DFT (PBEsol) predicts that InGaPSb [P3m1, No. 156] has an average volume per atom of 27 Å³/atom.

PBE+D3(BJ) predicts that As substituting for S (As_S) (site 1 of 5) in Hf2Sn2Se3S5 [P1, No. 1] (1/10 substitution) has a cell parameter a of 3.699 angstrom, a b-axis length of 6.400 angstrom, a lattice constant c of 12.27 angstrom, an average bond length at the dopant site (3 nearest neighbors) of 2.669 angstrom and a relative variation of the volume per atom of -1.563 %.

DFT-LDA predicts that a sheet of NbMoSe4 [Pmma] (1 layer) has a D(E) averaged from about 0.2 eV below to about 0.2 eV above E_F of 0.689 states/eV per atom.

HSE06 hybrid DFT gives the (001) surface of rock-salt CaTe [Fm-3m] (9.4 Å film) a calculated minimum direct band gap of 2.606 eV.

DFT (PBEsol) predicts that ZrPtSi2 [Pmn21] has a cell parameter a of 4.065 angstrom, a b-axis length of 5.748 angstrom, a lattice constant c of 5.292 angstrom, a mass per unit volume of 9.197 g/cc, a mean NN distance of 2.572 angstrom and a smallest interatomic separation of 2.504 angstrom.

SCAN gives the (010) face of MgMnS2 [Cm, No. 8] (7.3 Å thin film) (remark: not the ground state) an ionisation energy of 5.5 eV.

DFT (PBEsol) predicts that the (100) face of B19 WIr (13.3 Å thin film) has a work function φ of 5.1 eV.

r2SCAN meta-GGA predicts that LaB2O4Cl [P-1, No. 2] has an average volume per atom of 14 Å³/atom. In the lab, it shows a volume of 13.53 Å³/atom (diffraction).

DFT (PBEsol) predicts that the (110) face of LuTiN2 [P4/mmm, No. 123] (6.7 Å thin film) has a mean NN distance of 2.139 angstrom, a slab thickness d between the centres of the outermost atoms of 4.588 angstrom and a smallest interatomic separation of 1.980 angstrom.

DFT (PBE) gives the (11-20) face of CuSi2P3 [P3m1, No. 156] (3.8 Å thin film) a mean NN distance of 2.187 angstrom, a slab thickness d between the centres of the outermost atoms of 3.018 angstrom and a smallest interatomic separation of 2.146 angstrom.

DFT (PBEsol) gives the (110) face of VPdNi [Imm2, No. 44] (4.3 Å thin film) a work function φ of 4.6 eV.

DFT-LDA predicts that the (11-20) face of alpha-lithium gallium oxide (7.2 Å thin film) has an E_vac − E_CBM of 3.5 eV.

PET-OMat-S (machine-learned potential) predicts that the (100) surface of WCu [P4/nmm] (4.8 Å film) has a surface energy per unit area of 2.4 J/m².

r2SCAN meta-GGA gives a neutral La monovacancy (V_La) in rhombohedral lanthanum oxyfluoride [R-3m, No. 166] (relative to the pure elements, supercell of 24 atoms) a defect formation energy of 14.7 eV.

HSE06 hybrid DFT predicts that the (001) face of SnGeSi [C2/m, No. 12] (16.0 Å slab, dangling bonds saturated with H) has an E_vac − E_CBM of 3.7 eV.

rVV10 gives the (110) face of aluminum antimonide (AlSb) [F-43m, No. 216] (4.4 Å thin film) an ionisation energy of 5.2 eV. As measured, the (110) surface of AlSb (F-43m) has an ionisation energy of 5.15 eV (single crystal, (110) face, photoelectric threshold).